DFT results

With r²SCAN, we obtain for Sc₃ZrN₄ (Pm-3m) a bulk modulus B of 229 GPa. With r²SCAN, we obtain for La₂C₂As (Cmmm) a bulk modulus B of 79 GPa. Calculations on RbPt2Ge2 (Fmmm) with r²SCAN yield a bulk modulus B of 36 GPa. With PBEsol, we obtain for Hf₂Sb (I4/mmm) a bulk modulus B of 125 GPa. Calculations on Sc₃IrO (Cmcm) with r²SCAN yield a bulk modulus B of 132 GPa. Calculations on Ba₂Gd₅Sb₃Te₄ (P3m1) with r²SCAN yield a bulk modulus B of 51 GPa. Calculations on Cr4O5F2 (P-1) with r2SCAN+U+rVV10 yield a bulk modulus B of 142 GPa. Calculations on CaMg₃Si₄O₁₂ (P2/c) with r²SCAN yield a bulk modulus B of 108 GPa. Calculations on La₃NdSi₄O₅N₆ (P2₁3) with PBEsol yield a bulk modulus B of 126 GPa. With r²SCAN, we obtain for Ta₇MoN₈ (P-6m2) a bulk modulus B of 361 GPa. Calculations on Th₅Sn₂As₄N₄ (R-3m) with r2SCAN+rVV10 yield a bulk modulus B of 90 GPa. With r2SCAN+U, we obtain for Ag₈Mn₇HfF₄₈ (P-1) a bulk modulus B of 32 GPa. Calculations on Na₃In₂P₃ (Cmc2₁) with r2SCAN+rVV10 yield a bulk modulus B of 42 GPa. Calculations on Ta₄Nb₃C₆ (R3) with r²SCAN yield a bulk modulus B of 270 GPa. With r²SCAN, we obtain for HfZr₂CTe (Pnma) a bulk modulus B of 148 GPa. With r²SCAN, we obtain for Zr3Sb (Cmcm) a bulk modulus B of 102 GPa. With r2SCAN+rVV10, we obtain for Si₃As (P-3m1) a bulk modulus B of 51 GPa. Calculations on K₂PbZnO₄ (Pc) with r²SCAN yield a bulk modulus B of 44 GPa. With r²SCAN, we obtain for Fe7Pd3 (P4/nmm) a bulk modulus B of 173 GPa. With PBEsol, we obtain for Ti₅Ge₃ (I4/mcm) a bulk modulus B of 144 GPa. Calculations on Na₄NbAlAs₄ (I222) with r²SCAN yield a bulk modulus B of 32 GPa. With r²SCAN, we obtain for ZrMo₃N₆ (Pmn2₁) a bulk modulus B of 276 GPa. Calculations on ScRu₃Al₂ (Cmmm) with r²SCAN yield a bulk modulus B of 183 GPa. With r²SCAN, we obtain for 1T-nickel ditelluride (P-3m1) a bulk modulus B of 44 GPa. When it is measured, the bulk modulus is 53.3 GPa (synchrotron powder XRD at room temperature).